V2GaC (R-3m) | HSE12s | calculated band gap 0.00 eV
YZn₃ (Pm3̄m) | PET-OMAD-S (machine-learned potential) | volume 18.6 Å³/atom; vs measured: YZn3 (Pnma): volume = 18.62 Å³/atom (diffraction)
ScLi2Sb (P4/mmm), on the lattice of ScAg2Sb | hybrid DFT (HSE06) | density of states within about 0.2 eV of the Fermi level 0.187 states/eV per atom | mean Fermi velocity 4.807 10⁵ m/s
rutile SnO2 (P42/mnm), -2% uniaxial strain along [001] | DFT (r2SCAN) | calculated smallest direct gap 1.875 eV; vs measured: unstrained SnO2 (rutile, P42/mnm): band gap = 3.62 eV (298 K)
SrAg₂Se₂ (I4/mmm) | hybrid DFT (HSE06) | density 6.455 g/cm³ | mean distance to the nearest neighbour 2.893 Å | lattice constant a 4.091 Å | lattice constant c 14.18 Å | shortest distance from Ag to another atom 2.782 Å
CsK₃GaI₅ (P1) | DFT-PBEsol | density 3.597 g/cm³ | mean distance to the nearest neighbour 3.329 Å | lattice constant a 7.164 Å | lattice constant b 8.580 Å | lattice constant c 8.587 Å | mean distance from K to its 6 nearest neighbours 3.539 Å
SnSi3 (P-4m2) | hybrid DFT (HSE06) | calculated smallest direct gap 1.065 eV
CaIn₂Se₄ (I422) | PET-OMAD-S (machine-learned potential) (remark: without LO-TO splitting) | top optical phonon 245 cm-1
B2NP (Pmc21), +3.6% biaxial strain in the (001) plane, other dimensions held | hybrid DFT (HSE06) | calculated band gap 1.85 eV
CsYHgF₆ (P312), -1% axial strain in the [0001] direction | HSE12+SOC | calculated smallest direct gap 5.908 eV
Na6S2Se (I4/mmm) | DFT-PBEsol | volume 23.9 Å³/atom
TiSi₂S₆ (P3̄1m) | HISS (remark: without LO-TO splitting) | top optical phonon 437 cm-1